tetragonal BaSnAs2 in No. 122
functional: r2SCAN+rVV10
ΔEf: -0.74 eV/atom

La2Ge2Bi in Cmmm
functional: r2SCAN+rVV10
ΔEf: -0.94 eV/atom

monoclinic Li3PuS4 in No. 13
functional: r2SCAN
ΔEf: -1.46 eV/atom

triclinic C6H9Cl3N2O5Sn in No. 2
functional: r2SCAN+rVV10
ΔEf: -0.73 eV/atom

TaRu3 in P63/mmc
functional: r2SCAN
ΔEf: -0.19 eV/atom

hexagonal VNiGe in No. 194
functional: r2SCAN
ΔEf: -0.36 eV/atom

monoclinic Cs2Na3TlO4 in No. 14
functional: r2SCAN
ΔEf: -1.31 eV/atom

ErNiAl in P-62m
functional: r2SCAN
ΔEf: -0.64 eV/atom

monoclinic Cr2Mn4Ga3C3 in No. 15
functional: r2SCAN
ΔEf: -0.16 eV/atom

CsPb2VI8 in P-1
functional: r2SCAN+U+rVV10
ΔEf: -0.84 eV/atom

triclinic Rb(O2)4F6 in No. 2
functional: r2SCAN+rVV10
ΔEf: -0.48 eV/atom

V5Ir4Pd in P4/mmm
functional: r2SCAN
ΔEf: -0.49 eV/atom

Ra2CuSi2O7 in P-421m
functional: r2SCAN
ΔEf: -2.74 eV/atom

monoclinic Zr2Ni in No. 12
functional: r2SCAN
ΔEf: -0.29 eV/atom
expt.: Zr2Ni (I4/mcm): formation enthalpy -93.61 kJ/mol, or -0.3234 eV/atom (298 K, direct synthesis calorimetry)

orthorhombic LaCrSi2 in No. 63
functional: r2SCAN
ΔEf: -0.60 eV/atom

rhombohedral Cs3InU3S8 in No. 166
functional: r2SCAN+rVV10
ΔEf: -1.60 eV/atom

LaPd4Zn2Al in R-3m
functional: r2SCAN
ΔEf: -0.73 eV/atom

orthorhombic Ni5Rh6Ga in No. 71
functional: r2SCAN
ΔEf: -0.07 eV/atom

tetragonal Ba2IrNSe in No. 123
functional: r2SCAN+rVV10
ΔEf: -1.30 eV/atom

monoclinic Cs6BrCl5 in No. 12
functional: r2SCAN+rVV10
ΔEf: -2.25 eV/atom

KPbMgCl6 in P-31c
functional: r2SCAN+rVV10
ΔEf: -1.71 eV/atom

AgBi in P63/mmc
functional: r2SCAN+rVV10
ΔEf: 0.12 eV/atom

Tl2Co(SeO4)2·6H2O in P21/c
functional: r2SCAN+U
ΔEf: -1.07 eV/atom

orthorhombic Y6BiSe4 in No. 63
functional: r2SCAN+rVV10
ΔEf: -1.70 eV/atom